Calculations on a two-dimensional crystal of Hf<sub>2</sub>ZrS<sub>3</sub>Se<sub>3</sub> with DFT (PBE) yield an electron affinity of 5.07 eV. With HSEsol, we obtain for Y<sub>2</sub>ScIn<sub>3</sub>N<sub>6</sub> (space group C2) (+0.8% [001] uniaxial strain) a calculated band gap of 2.25 eV. With DFT (PBEsol), we obtain for ordered Ge<sub>0.4</sub>Si<sub>0.6</sub> (space group R3m) ((0001) plane strained biaxially by +2%) a volume of 21.7 Å³ per atom. Calculations on SnPtSe<sub>4</sub> (space group P-3m1) with r2SCAN+rVV10 (remark: doubtful: it includes the strain energy of another functional's geometry) yield a formation energy of -0.42 eV per atom. With DFT (PBE), we obtain for HfTaAlC (space group P63mc) a volume of 15.4 Å³ per atom. Calculations on ordered Sn<sub>0.25</sub>Ge<sub>0.125</sub>Si<sub>0.625</sub> (space group Cm) (+1.6% [001] uniaxial strain) with DFT (PBEsol) yield a lattice constant a of 8.039 Å, a lattice constant b of 8.096 Å, a lattice constant c of 5.834 Å, a density of 3.940 g/cm³, a mean distance to the nearest neighbour of 2.447 Å and a shortest distance from Sn to its first shell of neighbours of 2.557 Å. With DFT (PBE), we obtain for SnGe<sub>4</sub>Si (space group P3m1) ((11-20) plane strained biaxially by -1.5%) a lattice constant a of 4.108 Å, a lattice constant c of 10.01 Å, a density of 4.905 g/cm³, a mean distance to the nearest neighbour of 2.470 Å, a shortest distance from Ge to its first shell of neighbours of 2.393 Å and a longest distance from Ge to its first shell of neighbours of 2.648 Å. Calculations on Zn3Se2 (space group P4mm) with DFT (PBEsol) (remark: doubtful) yield an electron effective mass of 0.25 electron masses. Calculations on ordered Hf<sub>0.2</sub>Zr<sub>0.8</sub>Se<sub>2</sub> (space group R-3m) with HSE06 hybrid DFT yield a calculated band gap of 0.00 eV. Calculations on wurtzite CdS (space group P63mc) with PBE0 yield a calculated band gap of 2.73 eV. Measurements on CdS (P63mc) find a band gap of 2.42 eV. Calculations on spinel CdGa<sub>2</sub>O<sub>4</sub> (space group Fd-3m) with PBE0@PBE yield a calculated smallest direct gap of 4.007 eV. Experiment gives it a band gap of 3.5 eV (powder, diffuse reflectance). Calculations on PtRuNi<sub>2</sub>Si<sub>4</sub> (space group Pm) with DFT (PBEsol) yield a density of 8.377 g/cm³, a mean distance to the nearest neighbour of 2.333 Å, a lattice constant a of 5.488 Å, a lattice constant b of 3.151 Å, a lattice constant c of 6.027 Å and a β of the conventional cell of 90.06 °. With SevenNet-l3i5 (machine-learned potential), we obtain for Pb<sub>4</sub>HgSnSe<sub>6</sub> (space group P-3m1) an elastic constant C11 of 60.33 GPa, an elastic constant C12 of 47.77 GPa, an elastic constant C13 of 39.56 GPa, an elastic constant C33 of 67.09 GPa and an elastic constant C44 of 3.53 GPa. With r2SCAN meta-GGA, we obtain for Sr<sub>2</sub>Mn<sub>2</sub>ZnSn<sub>3</sub> (space group I4mm) a magnetic moment of 0.86 μB per atom. Calculations on FeB-type HfSi (space group Pnma) (-2% [100] uniaxial strain) with MACE-MPA-0 (machine-learned potential) yield an energy relative to the unstrained cell of 4.325 meV/atom and a uniaxial stress, positive in tension of -4.019 GPa. Calculations on ReSSe (space group P6<sub>3</sub>mc) (pressure: 1 GPa) with DFT-LDA (remark: doubtful: the k-mesh, or the interpolation on it, may be too coarse) yield a density of states within about 0.2 eV of the Fermi level of 0.705 states/eV per atom. Calculations on Cu2Ga2S3Se (space group C2) with vdW-DF-C09 yield a calculated smallest direct gap of 0.752 eV. When CuGaS1.5Se0.5 (alloy, I-42d) is measured, the optical gap is 2.14 eV (absorption). Calculations on V<sub>2</sub>WMoTe<sub>8</sub> (space group P3m1) ((0001) plane strained biaxially by +1%) with rev-vdW-DF2 yield a density of states within about 0.4 eV of the Fermi level of 0.347 states/eV per atom, a spin polarisation near the Fermi level of -17.73 %, a largest spin moment on one atom of 0.871 μB, an energy relative to the unstrained cell of 2.041 meV/atom and a mean in-plane stress, positive in tension of 1.276 GPa. Calculations on ZrNiSi<sub>2</sub> (space group Pmn2<sub>1</sub>) with r2SCAN+rVV10 (remark: doubtful: it includes the strain energy of another functional's geometry) yield a formation energy of -0.66 eV per atom. With PBE+D3(BJ), we obtain for ordered InAs<sub>0.25</sub>Sb<sub>0.75</sub> (space group P3m1) a calculated band gap of 0.00 eV. Calculations on Fe<sub>2</sub>CoPd (space group Cmmm) ((010) plane strained biaxially by +1%) with DFT (PBEsol) (remark: doubtful) yield an energy relative to the unstrained cell of 0.657 meV/atom. Calculations on Fe<sub>2</sub>CoMn (space group P4/mmm) with PET-OMat-S (machine-learned potential) yield a shear modulus (Hill average) of 84.91 GPa, a Young's modulus (Hill average) of 222.6 GPa, an elastic constant C11 of 269.3 GPa, an elastic constant C12 of 170.3 GPa, an elastic constant C13 of 155.2 GPa and an elastic constant C33 of 263.6 GPa. With HSE06@PBE, we obtain for GaAl<sub>2</sub>Sb<sub>3</sub> (space group P3m1) (+1.2% [0001] uniaxial strain) a calculated band gap of 0.95 eV. Calculations on AlB3N3P (space group Pmm2) (at 4.5 GPa) with PBE+D3(BJ) yield a longest distance from N to its first shell of neighbours of 1.557 Å and a change in volume of -9.423 %. With DFT (PBEsol), we obtain for Al3B5N8 (space group Cm) (remark: doubtful) a hole mass (harmonic mean over directions) of 0.716 m_e. With r2SCAN+D3(BJ)-ATM, we obtain for rock-salt MgS (space group Fm-3m) (pressure: 2.5 GPa) a mean electronic relative permittivity of 4.920, a long-wavelength refractive index (mean over directions) of 2.218 and a birefringence (extraordinary less ordinary index) of 0.000. In the lab, MgS (Fm-3m) at ambient pressure shows a refractive index of 2.271 (at 589 nm, 298 K). In the lab, MgS (rock-salt, Fm-3m) at ambient pressure shows an electronic permittivity of 5.11. With HSE06@PBE, we obtain for Ba<sub>2</sub>LaNbO<sub>6</sub> (space group C2/m) ((001) in-plane biaxial strain of -3.6%, no out-of-plane cell relaxation) a calculated smallest direct gap of 5.102 eV. Calculations on rock-salt TaC (space group Fm-3m) (-1% uniaxial strain along [111]) with LAK yield a density of states within about 0.2 eV of the Fermi level of 0.288 states/eV per atom and a mean Fermi velocity of 10.44 10⁵ m/s. Calculations on WVSi2 (space group Pmm2) (+1.2% biaxial strain in the (010) plane) with DFT (PBE) yield a lattice constant a of 3.080 Å, a lattice constant b of 3.692 Å, a lattice constant c of 5.022 Å, a density of 8.460 g/cm³, a mean distance to the nearest neighbour of 2.508 Å and a shortest distance from V to its first shell of neighbours of 2.486 Å. Calculations on Fe<sub>2</sub>Sb (space group P4/nmm) with DFT (PBEsol) yield a density of states within about 0.2 eV of the Fermi level of 0.935 states/eV per atom, a spin polarisation near the Fermi level of -31.90 % and a largest spin moment on one atom of 2.358 μB. Calculations on Ti<sub>3</sub>Co<sub>3</sub>GeSi<sub>2</sub> (space group P-6) with DFT (PBEsol) yield a lattice constant a of 6.025 Å, a lattice constant c of 3.674 Å, a density of 6.459 g/cm³ and a mean distance to the nearest neighbour of 2.398 Å. Calculations on rock-salt CdTe with DFT (PBEsol) yield a density of states within about 0.2 eV of the Fermi level of 0.434 states/eV per atom, a mean Fermi velocity of 5.809 10⁵ m/s, a shear modulus (Hill average) of 21.81 GPa, a Young's modulus (Hill average) of 57.99 GPa, a Poisson's ratio (Hill average) of 0.329 and a longitudinal speed of sound in a polycrystal of 3.406 km/s. Experiment gives CdTe (F-43m) a shear modulus of 14.2 GPa, a Poisson's ratio of 0.4 and a longitudinal speed of sound of 3.08 km/s. Experiment gives CdTe (zincblende, F-43m) a Young's modulus of 37 GPa.